Ta$_{2}$PbO$_{6}$ (P4/mmm) | r²SCAN | elastic modulus C$_{33}$: 395.8 GPa | elastic modulus C$_{44}$: 60.86 GPa | VRH Poisson's ratio: 0.310 | polycrystalline longitudinal sound velocity: 6.277 km/s | transverse elastic wave velocity in the polycrystal: 3.291 km/s | elastic-constant Debye temperature T$_{D}$: 455.6 K
TiMoSi2C4 (P3m1) | PBEsol | elastic modulus C$_{33}$: 356.1 GPa | elastic modulus C$_{44}$: 56.62 GPa | VRH Poisson's ratio: 0.325 | polycrystalline longitudinal sound velocity: 8.386 km/s | transverse elastic wave velocity in the polycrystal: 4.273 km/s | elastic-constant Debye temperature T$_{D}$: 630.5 K
InKSe$_{2}$ (R$\bar{3}$m), lattice parameters set to AgInSe$_{2}$ values | PBEsol | elastic modulus C$_{33}$: 102.8 GPa | elastic modulus C$_{44}$: 57.50 GPa | VRH Poisson's ratio: 0.358 | polycrystalline longitudinal sound velocity: 4.819 km/s | transverse elastic wave velocity in the polycrystal: 2.265 km/s | elastic-constant Debye temperature T$_{D}$: 272.3 K
GaYCO (R$\bar{3}$m), lattice parameters set to YAlCO values | r²SCAN | elastic modulus C$_{33}$: 279.4 GPa | elastic modulus C$_{44}$: 97.65 GPa | VRH Poisson's ratio: 0.249 | polycrystalline longitudinal sound velocity: 7.371 km/s | transverse elastic wave velocity in the polycrystal: 4.261 km/s | elastic-constant Debye temperature T$_{D}$: 593.6 K
LaCoIn6 (P4/mmm) | r²SCAN | elastic modulus C$_{33}$: 97.57 GPa | elastic modulus C$_{44}$: 32.15 GPa | VRH Poisson's ratio: 0.295 | polycrystalline longitudinal sound velocity: 3.788 km/s | transverse elastic wave velocity in the polycrystal: 2.044 km/s | elastic-constant Debye temperature T$_{D}$: 234.8 K
PoAsBr (P3m1) | vdW-DF-cx | elastic modulus C$_{33}$: 60.49 GPa | elastic modulus C$_{44}$: 30.91 GPa | VRH Poisson's ratio: 0.277
AgLuO$_{2}$ (P6$_{3}$/mmc) | r²SCAN | elastic modulus C$_{33}$: 299.1 GPa | elastic modulus C$_{44}$: 6.91 GPa | VRH Poisson's ratio: 0.387
Ag2NiAl4 (R-3m) | r²SCAN | elastic modulus C$_{33}$: 202.2 GPa | elastic modulus C$_{44}$: 37.20 GPa | VRH Poisson's ratio: 0.350 | polycrystalline longitudinal sound velocity: 5.373 km/s | transverse elastic wave velocity in the polycrystal: 2.584 km/s | elastic-constant Debye temperature T$_{D}$: 344.6 K
Ti$_{5}$Se$_{4}$ (I4/m) | r²SCAN | elastic modulus C$_{33}$: 167.2 GPa | elastic modulus C$_{44}$: 62.18 GPa | VRH Poisson's ratio: 0.286 | polycrystalline longitudinal sound velocity: 5.162 km/s | transverse elastic wave velocity in the polycrystal: 2.824 km/s | elastic-constant Debye temperature T$_{D}$: 356.4 K
Y$_{2}$MgTe$_{4}$ (R$\bar{3}$m), lattice parameters set to MgBi$_{2}$Te$_{4}$ values | rev-vdW-DF2 | elastic modulus C$_{33}$: 44.01 GPa | elastic modulus C$_{44}$: 13.07 GPa | VRH Poisson's ratio: 0.244
Al$_{3}$Fe$_{2}$RhHf$_{3}$ (P$\bar{6}$2m) | r²SCAN | elastic modulus C$_{33}$: 184.2 GPa | elastic modulus C$_{44}$: 96.93 GPa | VRH Poisson's ratio: 0.336 | polycrystalline longitudinal sound velocity: 4.981 km/s | transverse elastic wave velocity in the polycrystal: 2.476 km/s | elastic-constant Debye temperature T$_{D}$: 330.0 K
CsAgCdTe2 (I-4m2) | BLYP | elastic modulus C$_{33}$: 24.04 GPa | elastic modulus C$_{44}$: 4.16 GPa | VRH Poisson's ratio: 0.341
TlIn4I5 (R-3m) | PBEsol0 | elastic modulus C$_{33}$: 20.73 GPa | elastic modulus C$_{44}$: 14.24 GPa | VRH Poisson's ratio: 0.326 | polycrystalline longitudinal sound velocity: 2.229 km/s | transverse elastic wave velocity in the polycrystal: 1.133 km/s | elastic-constant Debye temperature T$_{D}$: 109.9 K
low cristobalite (SiO$_{2}$) | PBEsol | elastic modulus C$_{33}$: 43.76 GPa | elastic modulus C$_{44}$: 70.58 GPa | VRH Poisson's ratio: -0.246 | polycrystalline longitudinal sound velocity: 5.420 km/s | transverse elastic wave velocity in the polycrystal: 4.194 km/s | elastic-constant Debye temperature T$_{D}$: 543.1 K [experiment: C33 42.4 GPa (single crystal, Brillouin scattering), C44 67.2 GPa (single crystal, Brillouin scattering), Poisson's ratio -0.164 (single crystal, Brillouin scattering), Debye temperature 475 K (cristobalite, low-temperature limit); SiO2 (amorphous): transverse speed of sound 3764 m/s (293 K, fused silica); SiO2 (quartz, P3121): longitudinal speed of sound 6.05 km/s]
NiRb$_{2}$Cl$_{5}$ (I4mm) | r²SCAN | elastic modulus C$_{33}$: 20.53 GPa | elastic modulus C$_{44}$: 8.81 GPa | maximum spin magnetic moment on a single atom: 0.853 μ_B | VRH Poisson's ratio: 0.287 | polycrystalline longitudinal sound velocity: 2.885 km/s | transverse elastic wave velocity in the polycrystal: 1.578 km/s
NiZnCe$_{2}$N (P4/mmm) | HSE06 | elastic modulus C$_{33}$: 160.7 GPa | elastic modulus C$_{44}$: 44.07 GPa | VRH Poisson's ratio: 0.308 | polycrystalline longitudinal sound velocity: 4.726 km/s | transverse elastic wave velocity in the polycrystal: 2.489 km/s | elastic-constant Debye temperature T$_{D}$: 316.8 K
KBe4As3 (P4/mmm) | PBEsol | elastic modulus C$_{33}$: 71.81 GPa | elastic modulus C$_{44}$: 21.78 GPa | VRH Poisson's ratio: 0.240 | polycrystalline longitudinal sound velocity: 4.923 km/s | transverse elastic wave velocity in the polycrystal: 2.881 km/s | elastic-constant Debye temperature T$_{D}$: 369.4 K
TiRu$_{4}$Nb$_{3}$ (I4/mmm) | PBEsol | elastic modulus C$_{33}$: 329.8 GPa | elastic modulus C$_{44}$: 80.62 GPa | VRH Poisson's ratio: 0.351 | polycrystalline longitudinal sound velocity: 5.989 km/s | transverse elastic wave velocity in the polycrystal: 2.865 km/s | elastic-constant Debye temperature T$_{D}$: 387.7 K
Sn$_{6}$CuPd (R$\bar{3}$) | PBEsol | elastic modulus C$_{33}$: 69.34 GPa | elastic modulus C$_{44}$: 20.81 GPa | VRH Poisson's ratio: 0.391 | polycrystalline longitudinal sound velocity: 3.405 km/s | transverse elastic wave velocity in the polycrystal: 1.443 km/s | elastic-constant Debye temperature T$_{D}$: 170.0 K
SnMo$_{6}$Si (P4/mmm) | r²SCAN | elastic modulus C$_{33}$: 291.5 GPa | elastic modulus C$_{44}$: 104.7 GPa | VRH Poisson's ratio: 0.376 | polycrystalline longitudinal sound velocity: 5.786 km/s | transverse elastic wave velocity in the polycrystal: 2.582 km/s | elastic-constant Debye temperature T$_{D}$: 346.6 K
ZrPbO$_{3}$ (R$\bar{3}$) | r²SCAN | elastic modulus C$_{33}$: 14.62 GPa | elastic modulus C$_{44}$: 16.27 GPa | VRH Poisson's ratio: 0.242 | polycrystalline longitudinal sound velocity: 3.238 km/s | transverse elastic wave velocity in the polycrystal: 1.888 km/s | elastic-constant Debye temperature T$_{D}$: 241.4 K
W$_{5}$Ti$_{4}$Ta (P4/mmm) | PBEsol | elastic modulus C$_{33}$: 280.8 GPa | elastic modulus C$_{44}$: 49.22 GPa | VRH Poisson's ratio: 0.391 | polycrystalline longitudinal sound velocity: 4.537 km/s | transverse elastic wave velocity in the polycrystal: 1.922 km/s | elastic-constant Debye temperature T$_{D}$: 258.2 K
MgCaRb$_{2}$As$_{2}$ (P$\bar{4}$m2) | PBEsol | elastic modulus C$_{33}$: 37.56 GPa | elastic modulus C$_{44}$: 9.76 GPa | VRH Poisson's ratio: 0.255 | polycrystalline longitudinal sound velocity: 3.585 km/s | transverse elastic wave velocity in the polycrystal: 2.055 km/s | elastic-constant Debye temperature T$_{D}$: 216.6 K
Sc6C (P-31m) | HSE06 | elastic modulus C$_{33}$: 146.5 GPa | elastic modulus C$_{44}$: 16.69 GPa | VRH Poisson's ratio: 0.290 | polycrystalline longitudinal sound velocity: 5.780 km/s | transverse elastic wave velocity in the polycrystal: 3.143 km/s | elastic-constant Debye temperature T$_{D}$: 370.4 K